[r2SCAN+rVV10] NaCeSe₂ (space group #166): volume = 27.4 Å³ per atom
[r2SCAN] MnB₄ (space group #229): volume = 8.8 Å³ per atom [lab value: MnB4 (C2/m): volume = 7.33 Å³/atom (diffraction)]
[r2SCAN] Ba₃Ti₂O₇ (space group #139): volume = 14.3 Å³ per atom
[HSE06] Ba₃FeO₅ (space group #62): volume = 17.6 Å³ per atom
[r2SCAN] C-type Y₂O₃: volume = 14.9 Å³ per atom [lab value: volume = 14.89 Å³/atom (diffraction)]
[r2SCAN+rVV10] Gd₂SCl₄ (space group #15): volume = 23.4 Å³ per atom
[r2SCAN+rVV10] SrMg₂Bi₂ (space group #164): volume = 31.6 Å³ per atom
[r2SCAN+rVV10] orthorhombic SiSe2 (space group Ibam): volume = 28.0 Å³ per atom [lab value: volume = 28.25 Å³/atom (diffraction)]